formula & space group & experiment & functional & plasma frequency of the conduction electrons [eV] \\
\hline
delta′-NbN & P63/mmc & NbN (Fm-3m): plasma energy 10.6 eV (film, ellipsometry) & r2SCAN, from the optical spectrum & 3.10 \\